DFT results

rVV10 run on alpha-AuF6O2, external pressure of 1 GPa finished: cell volume per atom = 12.7 Å³ per atom; vs lab value: AuF6O2 (P-1) at ambient pressure: volume 13.27 Å³/atom (diffraction)
HISS run on Cs2PbBr2At2 (I4/mmm), at 1.5 GPa finished: cell volume per atom = 45.0 Å³ per atom
DFT-r2SCAN run on chalcopyrite MgP2Sn, uniaxially strained by +1.2% along [110] finished: cell volume per atom = 25.1 Å³ per atom
r2SCAN+rVV10 run on FeSe2Zn (P-4m2, #115) (remark: not the ground state) finished: cell volume per atom = 22.2 Å³ per atom
DFT-PBEsol run on ordered MgIn0.5Al1.5O4 (R-3m, #166) finished: cell volume per atom = 10.3 Å³ per atom
DFT-PBEsol run on MoRuTaV (P4mm, #99), +0.5% isotropic strain within the (100) plane finished: cell volume per atom = 14.9 Å³ per atom
DFT-HSE06 run on BrCsF (I4/mmm, #139) finished: cell volume per atom = 31.6 Å³ per atom
DFT-r2SCAN run on AgCuGeSe4Zn (I-4, #82) finished: cell volume per atom = 23.3 Å³ per atom
HSE06+D3(BJ) run on ordered Mg0.5Zn0.5PbBr4 (C2/m, #12), uniaxially strained by -3% along [010] finished: cell volume per atom = 28.9 Å³ per atom
DFT (LDA) run on AsCu4 (I4/m, #87) finished: cell volume per atom = 12.0 Å³ per atom
PET-OMat-S (machine-learned potential) run on IrMoO6Ru (P3m1, #156), -1% isotropic strain within the (0001) plane finished: cell volume per atom = 9.8 Å³ per atom
DFT (LDA) run on ordered HfS0.5SeTe0.5 (P3m1, #156) finished: cell volume per atom = 23.7 Å³ per atom
DFT-PBEsol run on Ba2CaMoO6 (C2/m, #12) finished: cell volume per atom = 14.5 Å³ per atom; vs lab value: Ba2CaMoO6 (Fm-3m): volume 14.71 Å³/atom (diffraction)
DFT-r2SCAN run on Al4NiPt (P4/mmm, #123) finished: cell volume per atom = 16.1 Å³ per atom
DFT-PBEsol run on ordered In0.2Ga0.8N (R3m, #160) finished: cell volume per atom = 12.2 Å³ per atom
DFT-PBEsol run on ordered In0.25Ga0.5Al0.25 (P4/mmm, #123) finished: cell volume per atom = 19.3 Å³ per atom
DFT-PBEsol run on MoBr3 (R-3c) (remark: not the ground state) finished: cell volume per atom = 25.7 Å³ per atom; vs lab value: MoBr3 (Pmmn): volume 28.53 Å³/atom (diffraction)
HISS run on BrCl5Cs2Ge (I4mm, #107), uniaxially strained by +1.6% along [110] finished: cell volume per atom = 32.2 Å³ per atom
DFT-r2SCAN run on C4MoTa2Zr (Pmmm, #47) finished: cell volume per atom = 11.3 Å³ per atom
DFT-PBEsol run on Ga2InP3 (I-4m2, #119), +2.4% isotropic strain within the (001) plane finished: cell volume per atom = 22.3 Å³ per atom
DFT-HSE06 run on In2Mg2Sr (I4/mmm, #139) finished: cell volume per atom = 28.8 Å³ per atom
DFT (LDA) run on TlBiTe2 (R3m) finished: cell volume per atom = 33.6 Å³ per atom
mBEEF run on In2NP (P-4m2, #115) finished: cell volume per atom = 20.3 Å³ per atom
r2SCAN+rVV10 run on ordered Al2Hf0.5Zr0.5N2 (P2/m, #10) finished: cell volume per atom = 11.4 Å³ per atom
DFT-r2SCAN run on LiZnP (F-43m), -2% biaxial strain in the (111) plane finished: cell volume per atom = 15.0 Å³ per atom; vs lab value: unstrained LiZnP (F-43m): volume 16.08 Å³/atom (diffraction)
PET-MAD-S 1.6 (machine-learned potential) run on ordered NaBeSb0.5As0.5 (P-6m2, #187), 1/1 SL finished: cell volume per atom = 20.9 Å³ per atom
DFT (LDA) run on Pb2CdSnTe4 (R-3m) finished: cell volume per atom = 30.2 Å³ per atom
DFT-PBEsol run on Au2CdSe4Sn (I-42m, #121) finished: cell volume per atom = 27.0 Å³ per atom
SevenNet-l3i5 (machine-learned potential) run on AgCuPt (P3m1, #156) finished: cell volume per atom = 15.2 Å³ per atom
DFT-PBEsol run on MgPd2Zr (P4/mmm, #123) finished: cell volume per atom = 16.7 Å³ per atom
DFT-r2SCAN run on B2Mo2Pt (Immm, #71) finished: cell volume per atom = 11.5 Å³ per atom
DFT-HSE06 run on Ba2CrVSO5 (I4mm) (remark: not the ground state) finished: cell volume per atom = 14.0 Å³ per atom